Calculated properties

| formula | space group | case | theory | remark | result | measured |
|---|---|---|---|---|---|---|
| HgZnSSe | R3m | - | r2SCANh | - | theoretical minimum direct band gap 0.684 eV | - |
| rhombohedral TaW4 | R-3m | +1% biaxial strain in the (11-20) plane | r2SCAN meta-GGA | - | volume per atom 16.4 Å³/atom | - |
| LaCoSi3 | Fmm2 | - | HSE06 hybrid DFT | - | near-Fermi-level density of states (DOS, window half-width ≈ 0.4 eV) 0.267 states/eV per atom | - |
| cubic LaN | I-43m | - | r2SCAN meta-GGA | - | volume per atom 28.5 Å³/atom | LaN (Fm-3m): volume 18.50 Å³/atom (diffraction) |
| orthorhombic ScMnFe2Co2 | Imm2 | - | r2SCAN meta-GGA | - | average distance from Co to its 6 nearest neighbors 2.417 Å | - |
| tetragonal LuBi3O4Br4 | I4mm | - | HSE06+D3(BJ) | - | volume per atom 19.6 Å³/atom | - |
| tetragonal MgScCuPt | P4mm | - | WC+SOC | - | theoretical band gap 0.00 eV | - |
| rhombohedral Ca4N2HBr | R-3m | - | r2SCAN+SOC | doubtful | directional harmonic mean hole mass ⟨1/mh*⟩⁻¹ 2.913 m_0 | - |
| orthorhombic TaPt2 | Cmcm | - | PET-MAD-S 1.6 (machine-learned potential) | - | lowest ω_opt(Γ) (< 0 if imaginary) 59.47 cm-1 | - |
| rhombohedral ScAgSe2 | R3m | +1.5% uniaxial strain along [0001] | DFT (PBEsol) | doubtful | average high-frequency dielectric constant 10.56; zero-frequency electronic refractive index (directional average) 3.249 | - |
| hexagonal NaLiNb2O4 | P-6m2 | 2 + 2 superlattice | r2SCAN meta-GGA | - | formation energy -2.59 eV/atom | - |
| tetragonal ordered InP0.5Sb0.5 | I-42d | - | PBE0+SOC | - | volume per atom 29.9 Å³/atom | - |
| monoclinic Y3LuB4 | Cm | - | HSE06 hybrid DFT | - | volume per atom 18.0 Å³/atom | - |
| monoclinic CsHF | C2/m | - | DSH | - | theoretical band gap 10.92 eV | - |
| rhombohedral Al3B2Sb5 | R3m | - | r2SCAN meta-GGA | - | volume per atom 24.9 Å³/atom | - |
| orthorhombic CdGePBi | I2_12_12_1 | - | AM05 | - | volume per atom 27.7 Å³/atom | - |